Calculated properties

| compound | symmetry | case | theory | remark | valence band maximum below the vacuum level [eV] | lab value |
|---|---|---|---|---|---|---|
| ZrAsBr | P3m1 | sheet, 3 layers | PBE+D3(BJ) | doubtful | 6.0 | - |
| rhombohedral GeSe | R3m | sheet, 1 layer | DFT-PBE | doubtful | 5.6 | GeSe (orthorhombic (GeS-type, Pnma)): ionisation energy 5.47 eV (photoemission) |
| GeSb2Se4 | R3m | sheet, 1 layer | rev-vdW-DF2 | doubtful | 5.0 | - |
| zinc blende boron nitride(110) surface | - | 3.8 Å film | PBE0@PBE | - | 7.5 | - |
| rutile GeO2 | P42/mnm | (001) surface, 7.2 Å film | DFT-PBE | - | 7.0 | - |
| tetragonal lanthanum vanadate(110) surface | I4₁/amd, No. 141 | 5.3 Å film | DFT-HSE06 | - | 8.2 | - |
| rock-salt YN | Fm-3m | (001) surface, 14.6 Å film | BLYP | - | 2.6 | - |
| AlIn5Se6 | - | sheet | PBE+D3 | doubtful | 5.9 | - |
| BaZn2As2 | - | (101) film, about 8 Å thick (on the ordered crystal's own axes) | DFT-PBEsol | - | 4.5 | - |
| AlInPSb(11-20) surface | R3m, No. 160 | 4.3 Å film | revTPSS | - | 5.4 | - |
| InBiSb4Se6Te3 | - | sheet | DFT-PBE | doubtful | 5.2 | - |
| SnGeO₄ | - | (100) film, about 10 Å thick ({110} on the underlying tetragonal axes) | DFT (LDA) | - | 8.1 | - |
| AlGaN₂(100) surface | Pmn2₁, No. 31 | 4.8 Å film | HSE06@PBE | - | 6.3 | - |
| galena (PbS) | Fm-3m | (110) surface, 4.2 Å film | DFT-PBE | - | 4.8 | PbS (Fm-3m): ionisation energy 5 eV (photoemission threshold) |
| β-NaFeO2-type magnesium silicon nitride(100) surface | - | 13.2 Å film | TPSS | - | 4.8 | - |
| copper indium diselenide (CuInSe₂) | P3m1, No. 156 | (11-20) surface plane, 8.1 Å film | DFT-PBEsol | - | 5.1 | CuInSe2 (I-42d): ionisation energy 5.65 eV (single crystal, (011) face, photoelectron spectroscopy) |